Calculated properties

BrCl₂F₃Si (Cmce, no. 64), P = 0.5 GPa by HSE12s+SOC -> computed smallest direct gap 3.873 eV, hole mass (harmonic mean over directions) 2.734 m_e
PtSe₆SnTi (P312, no. 149) by r2SCAN+rVV10 -> lattice constant a 6.402 Å, lattice constant c 6.156 Å, density 6.349 g/cm³, mean distance to the nearest neighbour 2.553 Å, shortest distance from Ti to its first shell of neighbours 2.588 Å, longest distance from Ti to its first shell of neighbours 2.588 Å
ordered W₁.₅Mo₁.₅Ni (P4mm, no. 99) by EAM (force field) -> volume 15.8 Å³/atom
AgAl₆Cu₃ (P3m1, no. 156), lattice fixed to that of CoCu₃Al₆ by mBEEF -> density of states within about 0.2 eV of the Fermi level 0.219 states/eV per atom
Bi₂CaHg₂Na₂ (R-3m, no. 166), ε_biax = +2% in the (0001) plane, all other strains zero by HSE06 hybrid DFT -> computed band gap 0.00 eV
Au₄Cu₃In (I4/mmm, no. 139), under uniaxial strain of +0.8% in the [100] direction by PET-OMAD-S (machine-learned potential) -> volume 15.4 Å³/atom
Al₃Cr (I4/mmm, no. 139) by PET-OMat-S (machine-learned potential) -> bulk modulus 109 GPa
Al₂C₃Ti₅ MAX phase by GGA-PBEsol -> density of states within about 0.2 eV of the Fermi level 0.334 states/eV per atom
theta-TaN (P-6m2) by GGA-PBEsol -> volume 10.7 Å³/atom; vs experiment: volume 10.78 Å³/atom (diffraction)
FeGeMn₂ (P4/mmm, no. 123) by r2SCAN meta-GGA (remark: doubtful: it relaxed to a cell whose proportions differ from the given one's by over 8%) -> volume 12.8 Å³/atom
ordered In₀.₄Ga₀.₆P (Cm, no. 8), under uniaxial strain of -1.2% in the [010] direction by r2SCAN meta-GGA -> hole mass (harmonic mean over directions) 0.222 m_e, energy relative to the unstrained cell 1.281 meV/atom, uniaxial stress, positive in tension -1.489 GPa
NaLi2IrH6 (P-3m1) by SevenNet-0 (machine-learned potential) -> bulk modulus 14 GPa
lakargiite (CaO₃Zr) by evGW0@r2SCAN -> computed band gap 6.12 eV
ZnZr₅ (P4/mmm, no. 123) by MACE-MPA-0 (machine-learned potential) -> shear modulus (Hill average) 25.44 GPa, Young's modulus (Hill average) 69.82 GPa, elastic constant C11 128.2 GPa, elastic constant C12 55.53 GPa, elastic constant C13 88.14 GPa, elastic constant C33 100.5 GPa
ClOSc (Pmmn, no. 59) by GLLB-SC -> hole mass (harmonic mean over directions) 1.068 m_e
CaCdNb4O12 (C2/m), -1.5% uniaxial strain along [010] by PET-OMAD-S (machine-learned potential) -> volume 12.8 Å³/atom